First-principles data

* CdMn2Br6 (P-31m), sheet, 2 layers: LAK magnetization M 1.11 μ_B/atom
* CaTi2O4 (Cmcm), Pb substituting for Ti, 1 in 12: r2SCAN+SOC (remark: doubtful: it includes the strain energy of another functional's geometry) energy of substitution 6.10 eV
* monoclinic MgY2Ni9 (C2/m), La at the Y position, substitution level 1/6: hybrid DFT (HSE06) D(E) averaged from about 0.4 eV below to about 0.4 eV above E_F 0.275 states/eV per atom, spin polarization around the Fermi energy 31.99 %, M_tot per cell 15.98 Bohr magnetons, maximum atom-resolved spin moment 0.950 Bohr magnetons
* Mg2In9Sn (P4/mmm), Cu substituting for Mg, 1 in 4: optPBE-vdW D(E) averaged from about 0.4 eV below to about 0.4 eV above E_F 0.435 states/eV per atom
* Pt5Al (P4/mmm): mBEEF D(E) averaged from about 0.2 eV below to about 0.2 eV above E_F 1.091 states/eV per atom
* inverse trirutile WV2O6: DFT (r2SCAN) volume per atom 10.5 Å³ per atom; vs experiment: volume = 10.54 Å³/atom (diffraction)
* tetragonal TbCoC (P4_2/mmc): hybrid DFT (HSE06) D(E) averaged from about 0.4 eV below to about 0.4 eV above E_F 0.222 states/eV per atom, spin polarization around the Fermi energy 14.30 %, maximum atom-resolved spin moment 5.944 Bohr magnetons
* orthorhombic Fe5PtPdNi3 (Amm2): DFT (PBEsol) magnetization M 1.61 μ_B/atom
* orthorhombic CsHg2GaSe4(001) slab (I222), t_film = 13.7 Å: HISS calculated VBM–CBM gap 2.90 eV
* tetragonal Y2HfGa2 (P4/mbm): DFT (r2SCAN) calculated VBM–CBM gap 0.00 eV
* Y4BiTe3 (I4/mmm), (100) surface, 6.1 Å film: HSE12s work function φ 3.35 eV
* tetragonal MgRh4Zn2In (P4/mmm), Al at the Mg position, substitution level 1/4: DFT (r2SCAN) a 4.327 Å, cell length c 6.126 Å, average of the 8 shortest interatomic distances from the doping site 2.569 Å, volume change per atom -0.603 %
* monoclinic IrAlO4 (P2_1/c): DFT (r2SCAN) D(E) averaged from about 0.4 eV below to about 0.4 eV above E_F 0.341 states/eV per atom
* triclinic Ir4Pt4CuNi5 (P-1): DFT (r2SCAN) E_f 0.01 eV atom⁻¹
* orthorhombic LaYO3(100) slab, t_film = 6.0 Å: DFT (PBEsol) electron affinity 2.14 eV
* tetragonal Hf4NiSi(101) slab (P4/mcc), t_film = 6.0 Å: DFT (r2SCAN) calculated VBM–CBM gap 0.00 eV